compound	space group	case	theory	remark	result	observed
ordered Ta₀.₅Nb₀.₅VO₅	#38	biaxially strained by +2% in the (001) plane	PBE	-	distance from O to its farthest first-shell neighbor 1.983 Å; (001) out-of-plane strain -1.042 %	-
ordered Zr₀.₅Hf₀.₅O₂	#115	biaxially strained by +2% in the (001) plane	PBEsol	-	a-axis length 3.641 Å; c-axis lattice parameter 5.115 Å; density 8.174 g cm⁻³; average nearest-neighbor distance ⟨d_NN⟩ 2.086 Å; shortest O nearest-neighbour distance 2.081 Å; distance from O to its farthest first-shell neighbor 2.091 Å	-
Pb₂SnO₃	#11	uniaxial ε_[100] = -3.6%, ε_⊥ = 0	rev-vdW-DF2	-	harmonic average of the effective mass of holes over crystal directions 1.287 m₀; strain-induced change in total energy 2.814 meV atom⁻¹; tension-positive uniaxial stress -1.006 GPa	-
WO3	Pm-3m	-	PBEsol	-	bulk modulus 250 GPa	WO3 (P21/c): bulk modulus 27 GPa
Fe₂GaO₄	#74	biaxially strained by -1.2% in the (001) plane	PBE	-	total magnetic moment per atom 0.07 μB/atom	unstrained Fe2GaO4 (spinel, Fd-3m): saturation moment per atom 0.679 μB (quenched)
ordered SrZn₂.₅Cd₂.₅	#187	-	PET-OMat-S (machine-learned potential)	-	V/N 22.7 Å³ per atom	-
CrB-type CaSi	Cmcm	-	PBEsol	-	V/N 23.1 Å³ per atom	volume 24.22 Å³/atom (diffraction)
B₃Al₅N₈	#6	-	SevenNet-0 (machine-learned potential)	-	heat of formation -1.10 eV atom⁻¹	-
Hf₂Ag	#139	-	PET-MAD-S 1.6 (machine-learned potential)	-	softest optical mode frequency at q = 0 (negative if unstable) 113.1 1/cm	-
ordered In₀.₆₂₅Ga₀.₃₇₅N	#81	biaxially strained by -0.5% in the (001) plane	PBE	-	a-axis length 4.848 Å; c-axis lattice parameter 9.718 Å; density 6.509 g cm⁻³; average nearest-neighbor distance ⟨d_NN⟩ 2.043 Å; shortest In nearest-neighbour distance 2.162 Å; distance from In to its farthest first-shell neighbor 2.185 Å	-
cubic niobium mononitride	-	-	PBE+SOC	-	DOS within ~0.2 eV of E_F 0.479 states/eV per atom	-
ZrWO₅	#107	-	PBEsol+U	doubtful	harmonic average of the effective mass of holes over crystal directions 1.503 m₀	-